Calculated properties

CuPS (#144) | TASK | calculated offset of the lowest direct gap above the band gap from the TASK meta-GGA 0.15 eV
Mg4SnAs2Se3 (1 0 1) surface (#119) | r2SCAN meta-GGA (remark: may be polar) | surface energy 0.64 J/m2
Nb2SnB (niobium tin boride) (#194) | DFT (PBEsol) | phonon-limited resistivity along the most conductive direction at 300 K 16.76 μΩ cm | resistivity anisotropy ρ_max/ρ_min 1.45 | phonon-limited electrical resistivity at 77 K from the Ziman formula 2.42 μΩ cm | temperature coefficient of the phonon-limited resistivity at 300 K 0.394 % per K | τ_Drude(300 K) 12.1 fs | Drude plasma frequency ωp from PBEsol 4.65 eV
beta-germanium(IV) nitride (10-10) surface (#176) | r2SCAN meta-GGA (remark: may be polar) | surface energy 1.76 J/m2
ordered Hf0.5Ti0.5SiTe (#99) | r²SCAN+D4 | formation energy -0.74 eV atom⁻¹
Pt2GeP2S (#6) | HSE06 hybrid DFT | total magnetic moment per atom 0.00 μB/atom
Li3BO (R-3m) | DFT (PBEsol) | logarithmic average phonon frequency ω_log 58.5 meV | defect-free London length λL 96 nm | ξ_clean 177 nm | relative spread of the superconducting gap Δk across the Fermi surface 203 % | λep⟨(ħω)²⟩ 1961 meV²
ZnMn2WN4 (zinc manganese tungsten nitride) (#31), temperature: 300 | Boltzmann equation in the hybrid HSE06 | average phonon broadening relative to mode frequency at 300 K from the BTE with the HSE06 hybrid functional 0.85 % | proportion of lattice thermal conductivity due to interband phonon tunnelling at 300 K (Boltzmann transport, HSE06) 0.61 %
Sr8Zr2Ta19Fe14Co7Sn5Sb16S8 (Imm2) | r2SCAN meta-GGA | total magnetic moment per atom 0.00 μB/atom
SrC3I (#11) | r2SCAN meta-GGA | density 4.40 g/cm³ | formation energy with respect to competing phases 37 meV/atom | cohesive energy 5.79 eV atom⁻¹ | electronic DOS g(EF) 0.14 per eV per atom
lutetium oxyhydride (LuHO) (#216) | DD-r²SCANH with spin-orbit coupling | difference between the lowest direct and fundamental band gaps (E_dir − Eg) in DD-r2SCANH 0.55 eV
Ba2GaNbO6 (Fm-3m) | r2SCAN meta-GGA | shear elastic modulus 92 GPa | tensile modulus 234 GPa
ordered BeSe0.5S0.5 (#115) | r2SCAN meta-GGA | shear elastic modulus 63 GPa | tensile modulus 153 GPa
MgTiN2 (R-3m) | r2SCAN meta-GGA | incompressibility 218 GPa
Ti2Sn3O10 (Pca21) | TASK | calculated offset of the lowest direct gap above the band gap from the TASK meta-GGA 0.00 eV
YTiO3 (yttrium titanium oxide) (#9) | r²SCAN+U (remark: the magnetic order is undecided) | total magnetic moment per atom 0.07 μB/atom [lab value: YTiO3 (orthorhombic GdFeO3-type perovskite, Pnma): saturation moment per atom 0.16 μB (single crystal, magnetometry)]
KBaBiUO7 (#74) | HSE06 hybrid DFT | calculated minimum direct energy gap 2.67 eV | density 6.88 g/cm³ | formation energy with respect to competing phases 19 meV/atom
caesium telluride (Cs2Te) (#62) | r²SCAN+rVV10 | density 4.48 g/cm³ | formation energy with respect to competing phases -163 meV/atom | cohesive energy 2.61 eV atom⁻¹ [lab value: density 4.3 g/cm³ (pycnometric)]
AlSi2C2N (#160) | r2SCAN meta-GGA | volume per atom 10.4 Å3/atom
BaSnO2S (#123) | r²SCAN+rVV10 | formation energy -1.89 eV atom⁻¹
ZnIn2GeN4 (1 1 0) surface (#121) | r²SCAN+rVV10 | surface energy 1.88 J/m2
Sr2CaHgB4O10 (P-1) | r2SCAN meta-GGA | total magnetic moment per atom 0.00 μB/atom
ScGeSbTe4 (#62) | r²SCAN+rVV10 | phononic thermal conductivity κph parallel to the crystallographic a axis at 300 K from the BTE at the r2SCAN level 0.41 W/mK | κph(300 K) parallel to b from the Peierls–Boltzmann equation at the r²SCAN level 2.23 W/mK | κL along c at 300 K (r2SCAN-BTE) 0.35 W/mK | thermal-conductivity-weighted median phonon mean free path at 300 K from r2SCAN BTE calculations 8.8 nm | r2SCAN-BTE orientationally averaged lattice thermal conductivity at 300 K in the isotopically pure limit 1.01 W/mK | τ_4ph⁻¹/τ_tot⁻¹ for heat-carrying modes (r2SCAN-BTE, T = 300 K) 13.0 %
Sc5SbTe5 (#12) | r²SCAN+rVV10 | calculated band-gap energy 0.00 eV
Pb8S11 (lead sulfide) (#5), (1 0 0) face | r²SCAN+rVV10 | surface energy 0.20 J/m2
Ti2Ta2C3Cl2 (#164), spin-orbit: if heavy | Eliashberg theory (on r²SCAN's linear response, with PBEsol's spin-orbit correction) | r2SCAN superconducting coherence length in the clean limit, including any spin-orbit correction 46 nm | r2SCAN Fermi-surface spread of the superconducting gap Δk, including any spin-orbit correction 34 % | product λ⟨ω²⟩ of EPC constant and mean square phonon frequency in r2SCAN, with any SOC correction 928 meV²
Li2CaSe2 (lithium calcium selenide) (#164) | a fit to the RPA's screening (on r²SCAN's bands) | range-separation parameter 1.19 Å⁻¹
Fe2Al2SiTe2 (#12) | r2SCAN meta-GGA | maximum local moment m_max 2.17 Bohr magnetons | saturation magnetization 0.00 T | magnitude of the spin polarization at the Fermi level 0.00 % | E(lowest non-FM order) − E(FM) -69 meV per magnetic atom
YRuSi3 (yttrium ruthenium silicide) (#65) | r2SCAN meta-GGA | volume per atom 17.9 Å3/atom
SnF3 (tin fluoride) (#148) | r²SCAN+rVV10 | volume per atom 12.9 Å3/atom
Pb2ThZrO6 (lead thorium zirconium oxide) (#100) | HSE06 hybrid DFT | calculated band-gap energy 3.53 eV
Ta3In5Pb2Bi5 intermetallic (#129) | DFT (PBEsol) | incompressibility 48 GPa